With DFT (PBE), we obtain for RuCo3Si4 (space group R3) (under biaxial strain of +0.75% in the (0001) plane) a calculated bandgap energy of 0.0 eV.
With DFT (PBE), we obtain for ordered Sc0.5In0.25Al0.25N (space group Pmmm) (under biaxial strain of -0.75% in the (001) plane) a calculated bandgap energy of 0.9 eV.
With DFT (PBE), we obtain for HfZr2GeO8 (space group I-4) (+1% biaxial strain in (001), no Poisson relaxation) a calculated bandgap energy of 4.2 eV.
Calculations on PbGeO2 (space group Cm) (external pressure of 8 GPa) with rev-vdW-DF2 yield a calculated bandgap energy of 1.1 eV.
Calculations on Zr6FeTe2 (space group P-62m) with DFT (LDA) yield a calculated bandgap energy of 0.0 eV.
With DFT (PBE), we obtain for ordered K0.5Li0.5Ge (space group Imm2) a calculated bandgap energy of 0.4 eV.
With LDA (VWN), we obtain for ordered In0.5Al0.5As0.5Sb0.5 (space group Pmm2) (under biaxial strain of -1.2% in the (001) plane) a calculated bandgap energy of 0.0 eV.
Calculations on GaAl2PAs2 (space group P3m1) (under uniaxial strain of -1.5% in the [0001] direction) with GW (G₀W₀@PBE) yield a calculated bandgap energy of 1.8 eV.
With DFT (LDA), we obtain for AgCu2Sb (space group F-43m) (external pressure of 2 GPa) a calculated bandgap energy of 0.0 eV.
Calculations on FeAsCl (space group Pmn21) with revPBE yield a calculated bandgap energy of 0.4 eV.
Calculations on ordered Ge1.5Si1.5N4 (space group Pm) (under uniaxial strain of +0.5% in the [100] direction) with HSE06@PBE yield a calculated bandgap energy of 4.6 eV.
In experiments on SrTiO3 (Pm-3m), the band gap is 3.1 eV (powder, diffuse reflectance). Calculations on cubic SrTiO3 (space group Pm-3m) with hybrid DFT (HSE06) yield a calculated bandgap energy of 3.3 eV.